Computed values

1. orthorhombic TiZrRb4As4 in #23: r²SCAN reciprocal of the direction-averaged inverse hole effective mass 0.412 m₀, VRH shear modulus G 8.08 GPa, Hill-averaged Young's modulus 21.59 GPa, ν_H 0.336, polycrystalline longitudinal elastic wave velocity v_l 3.000 km s⁻¹
2. monoclinic C4H7BrINTe2 in #9: LDA computed bandgap energy 1.7 eV
3. Ca3MgO in Pm-3m: r²SCAN formation enthalpy -1.2 eV atom⁻¹
4. YInRu2O7 in Imma: r²SCAN (remark: not the ground state) incompressibility 209 GPa
5. cubic In12Cr in #204: PBEsol (remark: not the ground state; without LO-TO splitting) highest-frequency Γ mode without LO–TO splitting 125 cm-1
6. orthorhombic TaNaO3 in #63: r²SCAN cell volume per atom 12 Å3/atom [experimental value: TaNaO3 (Pnma): volume 11.74 Å³/atom (diffraction)]
7. InGaPAs in Cm, +3% uniaxial strain along [001]: PBEsol strain energy 6.071 meV/atom, axial stress under uniaxial loading (tensile positive) 2.742 GPa
8. triclinic C10H20N6NiO8S2 in #2, 1 GPa: HSE06+D3(BJ) (remark: doubtful: the cell isn't fully relaxed) cell volume per atom 9 Å3/atom [experimental value: C10H20N6NiO8S2 (P-1) at ambient pressure: volume 9.36 Å³/atom (293 K, diffraction)]